As measured, ZrO2 (phase not stated) has an electron affinity of 2.5 eV. When the (100) surface of ZrO2 [Pca21] (5.3 Å film) is calculated with LDA, the electron affinity is 4.00 eV.
When GaAs (F-43m) is measured, the ionisation energy is 5.5 eV (photoemission threshold). When the (10$\bar{1}$0) surface of wurtzite GaAs [P6$_3$mc] (6.9-Å-thick slab) is calculated with LDA, the ionization potential is 5.16 eV.
We ran LDA on a neutral Ar interstitial in wurtzite SiGe [P63mc] (36-atom cell, Si-rich) (remark: doubtful: it includes the strain energy of another functional's geometry) and found that its formation energy is 3.45 eV.
When the (001) surface of B1 CaSe (14.7-Å-thick slab) is calculated with LDA, the ionization potential is 5.07 eV.
We ran LDA on the (11$\bar{2}$0) surface of SrLi$_4$CTe [R3m] (10.6-Å-thick slab) (remark: doubtful: the cells may differ in a second way, such as a distortion that only some of them made, so their differences needn't come from the stated change) and found that its ionization potential is 2.44 eV.
In the lab, CuZr2Sb3 (P-4m2) shows a volume of 22.51 Å³/atom (diffraction). When CuZr2Sb3 [P-4m2] is calculated with LDA, the volume is 21.2 Å³/atom.
When the (11$\bar{2}$0) surface of CoAuIn$_4$ [R$\bar{3}$m] (9.1-Å-thick slab) is calculated with PBE, the theoretical band gap is 0.00 eV.
Measurements on Li3N (P6/mmm) find a band gap of 2.2 eV (300 K). We ran optB88-vdW on Li3N [P6/mmm] and found that its theoretical band gap is 1.24 eV.
We ran PBE on the (100) surface of GdPd$_2$P$_2$ [I4/mmm] (8.2-Å-thick slab) (remark: doubtful) and found that its density of states within about 0.2 eV of the Fermi level is 0.587 states/eV per atom and its spin polarisation near the Fermi level is -19.73 %.
When the $\mathrm{Sc_{Hf}}$ defect (site 1 of 2) in ordered Hf$_{0.75}$Zr$_{0.25}$O$_2$ [Amm2] (substituted fraction x = 1/6) is calculated with r2SCAN, the lattice constant a is 3.603 Å, the lattice constant b is 7.200 Å, the lattice constant c is 10.32 Å, the mean distance from the doped site to its 4 nearest neighbours is 2.095 Å and the change in volume per atom is 0.107 %.
When a film, in (11$\bar{2}$0) orientation, of LiGaS$_2$ (≈8-Å-thick layer, indices in the ordered crystal's lattice basis) is calculated with r2SCAN+rVV10, the electron affinity is 3.80 eV.
When the neutral $\mathrm{Pt_{Si}}$ defect in Pt$_2$Si [I4/mmm] (24-atom host supercell) is calculated with PBE, the density of states within about 0.4 eV of the Fermi level is 0.387 states/eV per atom.
When a neutral Ba vacancy in BaTiO3 [Cmm2] (under +2.4% of biaxial strain in the (110) plane, 30-atom cell, from the pure elements) is calculated with PBE (remark: doubtful), the formation energy is 8.48 eV.
We ran PBE on ordered Sc$_{0.5}$Ga$_{0.5}$N [R$\bar{3}$m] (remark: doubtful: it includes the strain energy of another functional's geometry) and found that its formation energy is -0.91 eV/atom.
We ran PBE on the (110) surface of GeBiTe2 [P2/m] (12.3 Å film) and found that its work function is 4.04 eV.
When the neutral $\mathrm{Ti_{Si}}$ defect (site 2 of 6) in HfZrTi$_2$Si$_8$ [Cm] (relative to the pure elements, supercell of 24 atoms) is calculated with PET-OMAD-S (machine-learned potential), the formation energy is -0.12 eV.
We ran PET-MAD-S 1.6+D3(BJ) (machine-learned potential) on a sheet of WSeTe [P-3m1] (4 layers) and found that its cleavage energy is 0.44 J/m2.
When orthorhombic Mo$_2$C is calculated with WC, the density of states within about 0.4 eV of the Fermi level is 0.550 states/eV per atom.
We ran PBE on the (10$\bar{1}$0) surface of Hf$_3$CN$_2$ [P$\bar{3}$m1] (8.4-Å-thick slab) and found that its surface energy is 2.66 J/m2.
We ran PET-OMat-S (machine-learned potential) on the (10$\bar{1}$0) surface of Sc$_2$AlN$_3$ [P$\bar{3}$m1] (5.4-Å-thick slab) and found that its surface energy is 2.35 J/m2.
We ran PBE on the neutral $\mathrm{Mo_{Te}}$ defect (site 1 of 3) in WMoSeTe$_3$ [P3m1] (relative to the pure elements, supercell of 24 atoms) (remark: doubtful: it includes the strain energy of another functional's geometry) and found that its formation energy is 3.89 eV.
We ran PBEsol on the (11$\bar{2}$0) surface of MnVC$_2$ [P$\bar{6}$m2] (4.0-Å-thick slab) (remark: doubtful) and found that its mean distance to the nearest neighbour is 1.903 Å, its distance between the film's outermost nuclei is 2.559 Å and its shortest distance between two atoms is 1.842 Å.
When the (010) surface of PtNiGeSi [P2$_1$/m] (3.6-Å-thick slab) is calculated with MACE-MPA-0 (machine-learned potential), the surface energy is 1.01 J/m2.
We ran r2SCAN+D3(BJ)-ATM on the $\mathrm{F_{O}}$ defect (site 2 of 4) in HfZr$_2$TiO$_8$ [P2] (substituted fraction x = 1/32) and found that its net spin moment of the cell is 1 μB and its largest spin moment on one atom is 0.207 μB.